Simulation summary

Task: estimate the r2SCAN result for K4SSe [P4/mmm].
Answer: lattice parameter a 5.334 Å, c-axis length 7.555 Å, D_calc 2.066 g cm⁻³ and mean nearest-neighbour (NN) spacing 3.248 Å

Task: estimate the PBEsol result for Cs2ZnPo2 [P-1].
Answer: lattice parameter a 5.145 Å, b-axis length 5.985 Å, c-axis length 8.669 Å, D_calc 5.104 g cm⁻³, mean nearest-neighbour (NN) spacing 3.082 Å and average distance from Zn to its 2 nearest neighbors 2.514 Å

Task: estimate the r2SCAN result for Co4HfNbSi4 [Cmmm] (+0.8% uniaxial strain along [100]).
Answer: lattice parameter a 5.203 Å, b-axis length 9.593 Å, c-axis length 5.158 Å, D_calc 7.991 g cm⁻³, mean nearest-neighbour (NN) spacing 2.334 Å and minimum first-shell coordination distance d_min of Si 2.209 Å

Task: estimate the HSE06 result for calcium hafnate [Imma].
Answer: lattice parameter a 5.705 Å, b-axis length 7.954 Å, c-axis length 5.630 Å, D_calc 6.930 g cm⁻³, mean nearest-neighbour (NN) spacing 2.118 Å and minimum nearest-neighbour distance for Hf 2.061 Å

Task: estimate the r2SCAN result for Ta3GaC [Cmcm].
Answer: lattice parameter a 3.228 Å, b-axis length 10.80 Å, c-axis length 8.361 Å, D_calc 14.23 g cm⁻³ and mean nearest-neighbour (NN) spacing 2.273 Å

In experiments on unstrained BaAg2SiSe4 (tetragonal, I-42m), a = 7.066, c = 8.233 Å and the density is 5.631 g/cm³ (calculated from X-ray cell).
Task: estimate the HSE06 result for BaAg2SiSe4 [I-42m] (+0.5% biaxial strain in the (001) plane).
Answer: lattice parameter a 7.134 Å, c-axis length 8.359 Å, D_calc 5.442 g cm⁻³, mean nearest-neighbour (NN) spacing 2.531 Å, minimum first-shell coordination distance d_min of Ba 3.417 Å and first-shell Ba bond distance (max.) 3.450 Å

Q: What does HSE06 give for Ba4SiGeO8 [Pmn21]?
A: The lattice parameter a is 5.881 Å, the b-axis length is 7.535 Å, the c-axis length is 10.44 Å, the D_calc is 5.587 g cm⁻³, the mean nearest-neighbour (NN) spacing is 1.958 Å and the minimum first-shell coordination distance d_min of Ge is 1.739 Å.

Task: estimate the r2SCAN result for Rb3RhH6 [Fm-3m].
Answer: lattice parameter a 8.695 Å, D_calc 3.692 g cm⁻³, mean nearest-neighbour (NN) spacing 2.057 Å, minimum first-shell coordination distance d_min of H 1.665 Å and first-shell H bond distance (max.) 1.665 Å

Q: What does r2SCAN give for LuIr [P6_3/mmc]?
A: The lattice parameter a is 4.324 Å, the c-axis length is 5.311 Å, the D_calc is 14.18 g cm⁻³, the mean nearest-neighbour (NN) spacing is 2.742 Å, the minimum first-shell coordination distance d_min of Ir is 2.656 Å and the first-shell Ir bond distance (max.) is 2.827 Å.

Experiment gives K2CdSnS4 (monoclinic) at ambient pressure a density of 3.209 g/cm³ (X-ray density).
Q: What does r2SCAN give for K2CdSnS4 [I-42m] (at 3 GPa)?
A: The lattice parameter a is 7.523 Å, the c-axis length is 6.634 Å, the D_calc is 3.870 g cm⁻³, the mean nearest-neighbour (NN) spacing is 2.619 Å, the minimum first-shell coordination distance d_min of Sn is 2.406 Å and the first-shell Sn bond distance (max.) is 2.406 Å.

Q: What does HSE06 give for K4Cu4SeS3 [Imm2] (+1.2% biaxial strain in the (010) plane)?
A: The lattice parameter a is 4.101 Å, the b-axis length is 18.98 Å, the c-axis length is 7.112 Å, the D_calc is 3.513 g cm⁻³, the mean nearest-neighbour (NN) spacing is 2.672 Å and the minimum first-shell coordination distance d_min of Cu is 2.283 Å.

Q: What does r2SCAN give for Ta2S5 [C2/c]?
A: The lattice parameter a is 15.18 Å, the b-axis length is 6.233 Å, the c-axis length is 6.721 Å, the D_calc is 5.666 g cm⁻³, the mean nearest-neighbour (NN) spacing is 2.299 Å and the β angle of the conventional unit cell is 105.7 degrees.

Q: What does r2SCAN give for Al4P2AsSb [Pmm2] (at 0.5 GPa)?
A: The lattice parameter a is 4.018 Å, the b-axis length is 8.046 Å, the c-axis length is 5.678 Å, the D_calc is 3.316 g cm⁻³, the mean nearest-neighbour (NN) spacing is 2.431 Å and the minimum first-shell coordination distance d_min of As is 2.432 Å.

Task: estimate the r2SCAN result for AuAg2In [P4/mmm].
Answer: lattice parameter a 4.116 Å, c-axis length 4.342 Å, D_calc 11.91 g cm⁻³ and mean nearest-neighbour (NN) spacing 2.910 Å

Task: estimate the rVV10 result for Sn4S3Se3Te2 [P3m1].
Answer: lattice parameter a 3.921 Å, c-axis length 24.31 Å, D_calc 5.454 g cm⁻³ and mean nearest-neighbour (NN) spacing 2.769 Å

Q: What does r2SCAN give for BaSrAl2Ga2O8 [P-3] (-0.5% biaxial strain in the (0001) plane)?
A: The lattice parameter a is 5.297 Å, the c-axis length is 8.046 Å, the D_calc is 4.640 g cm⁻³, the mean nearest-neighbour (NN) spacing is 1.907 Å, the minimum first-shell coordination distance d_min of O is 1.742 Å and the first-shell O bond distance (max.) is 1.839 Å.

Q: What does r2SCAN give for SrAgBi [Cmc2_1]?
A: The lattice parameter a is 4.903 Å, the b-axis length is 8.486 Å, the c-axis length is 8.710 Å, the D_calc is 7.414 g cm⁻³, the mean nearest-neighbour (NN) spacing is 3.058 Å and the average distance from Ag to its 3 nearest neighbors is 2.835 Å.

Q: What does r2SCAN give for Ti3Mo2Si2C7 [R3m] (-1.5% biaxial strain in the (0001) plane)?
A: The lattice parameter a is 3.170 Å, the c-axis length is 57.96 Å, the D_calc is 4.700 g cm⁻³, the mean nearest-neighbour (NN) spacing is 1.956 Å, the minimum first-shell coordination distance d_min of Ti is 1.990 Å and the first-shell Ti bond distance (max.) is 2.104 Å.

Task: estimate the r2SCAN result for Ta2CoAl3 [R-3m] (-0.5% uniaxial strain along [11-20]).
Answer: lattice parameter a 5.059 Å, c-axis length 11.80 Å, D_calc 9.587 g cm⁻³, mean nearest-neighbour (NN) spacing 2.591 Å, minimum first-shell coordination distance d_min of Co 2.447 Å and first-shell Co bond distance (max.) 2.451 Å

Experiment gives HfS2 (hexagonal, P-3m1) at ambient pressure a density of 6.03 g/cm³ (theoretical density).
Task: estimate the HSE06+D3 result for hafnium disulfide [R-3m] (at 1 GPa).
Answer: lattice parameter a 3.603 Å, c-axis length 17.84 Å, D_calc 6.027 g cm⁻³, mean nearest-neighbour (NN) spacing 2.526 Å, minimum first-shell coordination distance d_min of Hf 2.526 Å and first-shell Hf bond distance (max.) 2.526 Å

Q: What does r2SCAN give for TiRh7 [Fm-3m]?
A: The lattice parameter a is 7.617 Å, the D_calc is 11.55 g cm⁻³, the mean nearest-neighbour (NN) spacing is 2.693 Å, the minimum first-shell coordination distance d_min of Rh is 2.693 Å and the first-shell Rh bond distance (max.) is 2.693 Å.

Q: What does HSE06 give for AlGaTe3 [Cc]?
A: The lattice parameter a is 7.426 Å, the b-axis length is 12.66 Å, the c-axis length is 7.424 Å, the D_calc is 4.902 g cm⁻³, the mean nearest-neighbour (NN) spacing is 2.596 Å and the β angle of the conventional unit cell is 111.4 degrees.

Q: What does r2SCAN give for K2ThSnSeS3 [Pm]?
A: The lattice parameter a is 7.425 Å, the b-axis length is 4.267 Å, the c-axis length is 7.711 Å, the D_calc is 4.324 g cm⁻³, the mean nearest-neighbour (NN) spacing is 2.921 Å and the β angle of the conventional unit cell is 108.3 degrees.

In experiments on Rb2MgF4 (I4/mmm), a = 4.055, c = 13.79 Å (K2NiF4 type).
Q: What does r2SCAN give for K2NiF4-type Rb2MgF4 [I4/mmm]?
A: The lattice parameter a is 4.053 Å, the c-axis length is 13.79 Å, the D_calc is 3.977 g cm⁻³ and the mean nearest-neighbour (NN) spacing is 2.248 Å.

Task: estimate the r2SCAN result for Ca6SnO8 [Fm-3m] (at 3 GPa).
Answer: lattice parameter a 9.466 Å, D_calc 3.815 g cm⁻³, mean nearest-neighbour (NN) spacing 2.242 Å, minimum first-shell coordination distance d_min of O 2.100 Å, first-shell O bond distance (max.) 2.367 Å and volumetric strain -2.575 %

Task: estimate the r2SCAN result for TaPd [P4/mmm].
Answer: lattice parameter a 2.795 Å, c-axis length 4.107 Å, D_calc 14.87 g cm⁻³, mean nearest-neighbour (NN) spacing 2.795 Å and average distance from Ta to its 12 nearest neighbors 2.832 Å

In experiments on unstrained PdCu (skaergaardite, cubic, Pm-3m), a = 3.001 Å.
Q: What does r2SCAN give for β-PdCu (-1% biaxial strain in the (111) plane)?
A: The lattice parameter a is 2.968 Å, the D_calc is 10.80 g cm⁻³, the mean nearest-neighbour (NN) spacing is 2.560 Å, the minimum first-shell coordination distance d_min of Cu is 2.560 Å, the first-shell Cu bond distance (max.) is 2.600 Å and the perpendicular strain ε⊥ along the (111) normal is 0.753 %.

Task: estimate the r2SCAN+D3(BJ) result for 3R-MoSSe [R3m] (-0.75% biaxial strain in the (0001) plane).
Answer: lattice parameter a 3.213 Å, c-axis length 19.00 Å, D_calc 6.072 g cm⁻³, mean nearest-neighbour (NN) spacing 2.440 Å, minimum first-shell coordination distance d_min of Se 2.516 Å and first-shell Se bond distance (max.) 2.516 Å

Task: estimate the r2SCAN result for RbMoTeO6 [P312] (+0.5% uniaxial strain along [0001]).
Answer: lattice parameter a 5.329 Å, c-axis length 6.212 Å, D_calc 4.402 g cm⁻³, mean nearest-neighbour (NN) spacing 2.063 Å, minimum first-shell coordination distance d_min of O 1.948 Å and first-shell O bond distance (max.) 1.976 Å

Task: estimate the HSE06 result for HgZnSSe [Cm].
Answer: lattice parameter a 15.07 Å, b-axis length 4.092 Å, c-axis length 7.126 Å, D_calc 6.407 g cm⁻³, mean nearest-neighbour (NN) spacing 2.458 Å and β angle of the conventional unit cell 117.2 degrees

Q: What does r2SCAN give for Al3AsSb2 [P3m1]?
A: The lattice parameter a is 4.255 Å, the c-axis length is 10.43 Å, the D_calc is 4.054 g cm⁻³, the mean nearest-neighbour (NN) spacing is 2.566 Å, the minimum first-shell coordination distance d_min of Sb is 2.634 Å and the first-shell Sb bond distance (max.) is 2.671 Å.

Measurements on AgAlO2 (R-3m) find a = 2.89, c = 18.27 Å (3-layer polytype, powder).
Q: What does r2SCAN give for alpha-silver aluminate?
A: The lattice parameter a is 2.879 Å, the c-axis length is 18.38 Å, the D_calc is 6.298 g cm⁻³, the mean nearest-neighbour (NN) spacing is 1.965 Å, the minimum first-shell coordination distance d_min of Al is 1.917 Å and the first-shell Al bond distance (max.) is 1.917 Å.